1. Ba2MgTeO6 in Fm-3m: PBEsol elastic Debye temperature 487.6 K
2. tetragonal RuAuZn2 in P4/mmm: HSE06 elastic Debye temperature 345.3 K
3. orthorhombic ScV5 in Cmmm: PBEsol elastic Debye temperature 274.9 K
4. orthorhombic InAl2BAs4 in Amm2: PBEsol elastic Debye temperature 349.9 K
5. triclinic Au2AlAsS4 in P1: PBEsol elastic Debye temperature 150.7 K
6. orthorhombic Ta2NbPt3Al6 in Cmmm: PET-OMat-S (machine-learned potential) elastic Debye temperature 304.0 K
7. tetragonal Al4NP2As in P-4m2: PBEsol elastic Debye temperature 511.7 K
8. Y4Te3S4 in C2/m: LDA elastic Debye temperature 270.8 K
9. triclinic Zn4Hf3SnO12 in P-1: PBEsol elastic Debye temperature 478.9 K
10. tetragonal Bi3O4I in P4/mmm: BEEF-vdW elastic Debye temperature 229.2 K
11. orthorhombic Hf3VCN3 in Pmmm: PBEsol elastic Debye temperature 569.6 K
12. monoclinic La4Pt in P2/m: PBEsol elastic Debye temperature 111.0 K
13. RhInO4 in P21/c: PBEsol elastic Debye temperature 480.6 K
14. tetragonal In2PdNi in P4/mmm: AM05 elastic Debye temperature 261.1 K
15. orthorhombic TiTa2C2 in Immm: PBEsol elastic Debye temperature 471.7 K
16. monoclinic Rb2NaInI2Cl2 in P2/m: PET-MAD-S 1.6 (machine-learned potential) elastic Debye temperature 138.6 K
17. tetragonal HfTi2Pt4As4 in I-42m: PBEsol elastic Debye temperature 246.6 K
18. orthorhombic CrAl2Ga2 in Fmmm: PBEsol elastic Debye temperature 497.4 K
19. LuAuOSe in Cmme: PBEsol elastic Debye temperature 244.8 K
20. orthorhombic SrSbO2Cl in Cmcm: PBEsol elastic Debye temperature 295.5 K
21. LiNbO3-type MgTiO3 in R3c: PBEsol elastic Debye temperature 709.2 K [lab value: MgTiO3 (R-3): Debye temperature = 687 K (from elastic constants, from the density and sound velocities measured by Liebermann)]
22. tetragonal ordered ZrIn0.5Ga0.5 in P4/mmm: PBEsol elastic Debye temperature 325.4 K
23. tetragonal Ba2GaO3Cl in P4/nmm: PBEsol elastic Debye temperature 322.1 K
24. monoclinic MoGeO2 in C2/m: PBEsol (remark: doubtful: it relaxed to a cell whose proportions differ from the given one's by over 8%) elastic Debye temperature 498.8 K